Sr2P2Se6 (P21/c); an estimate of Ce³⁺'s light (r²SCAN+U ΔSCF and a learned potential's force constants); Ce(III) luminescence Stokes shift (est.) 0.34 eV; estimated FWHM of each of the two Ce³⁺ emission bands at 300 K 222 meV
YLiSiO4 (P21/c, monoclinic); an estimate of Ce³⁺'s light (PBEsol ΔSCF and a learned potential's force constants); Ce(III) luminescence Stokes shift (est.) 0.34 eV; estimated FWHM of each of the two Ce³⁺ emission bands at 300 K 235 meV
KGdC2O6 (C2/c, monoclinic); an estimate of Ce³⁺'s light (PBEsol ΔSCF and a learned potential's force constants); Ce(III) luminescence Stokes shift (est.) 0.27 eV; estimated FWHM of each of the two Ce³⁺ emission bands at 300 K 221 meV
BaSiP2O8 (C2/m, monoclinic); an estimate of Ce³⁺'s light (r²SCAN+U ΔSCF and a learned potential's force constants); Ce(III) luminescence Stokes shift (est.) 0.06 eV; estimated FWHM of each of the two Ce³⁺ emission bands at 300 K 98 meV
Ba2Zn2As2O11Te (P21/c, monoclinic); an estimate of Ce³⁺'s light (r²SCAN+U ΔSCF and a learned potential's force constants); Ce(III) luminescence Stokes shift (est.) 0.41 eV; estimated FWHM of each of the two Ce³⁺ emission bands at 300 K 251 meV
CaSbF5 (Cc); an estimate of Ce³⁺'s light (PBEsol ΔSCF and a learned potential's force constants); Ce(III) luminescence Stokes shift (est.) 0.42 eV; estimated FWHM of each of the two Ce³⁺ emission bands at 300 K 257 meV
Sc6Ba5O14 (Cmc21, orthorhombic); an estimate of Ce³⁺'s light (r²SCAN+U ΔSCF and a learned potential's force constants); Ce(III) luminescence Stokes shift (est.) 0.77 eV; estimated FWHM of each of the two Ce³⁺ emission bands at 300 K 346 meV
Al3Ca3SbSi2O14 (P321, trigonal); an estimate of Ce³⁺'s light (r²SCAN+U ΔSCF and a learned potential's force constants); Ce(III) luminescence Stokes shift (est.) 0.43 eV; estimated FWHM of each of the two Ce³⁺ emission bands at 300 K 266 meV
Ca2YSbO6 (R-3); an estimate of Ce³⁺'s light (r²SCAN+U ΔSCF and a learned potential's force constants); Ce(III) luminescence Stokes shift (est.) 0.58 eV; estimated FWHM of each of the two Ce³⁺ emission bands at 300 K 315 meV
double perovskite YSr2SbO6; an estimate of Ce³⁺'s light (r²SCAN+U ΔSCF and a learned potential's force constants); Ce(III) luminescence Stokes shift (est.) 0.31 eV; estimated FWHM of each of the two Ce³⁺ emission bands at 300 K 263 meV
davemaoite (calcium metasilicate) (Pm-3m, cubic); an estimate of Ce³⁺'s light (r²SCAN+U ΔSCF and a learned potential's force constants); Ce(III) luminescence Stokes shift (est.) 0.34 eV; estimated FWHM of each of the two Ce³⁺ emission bands at 300 K 234 meV
Hf3Lu4O12 (P-1, triclinic), site: Lu3; an estimate of Ce³⁺'s light (PBEsol ΔSCF and a learned potential's force constants); Ce(III) luminescence Stokes shift (est.) 0.24 eV; estimated FWHM of each of the two Ce³⁺ emission bands at 300 K 208 meV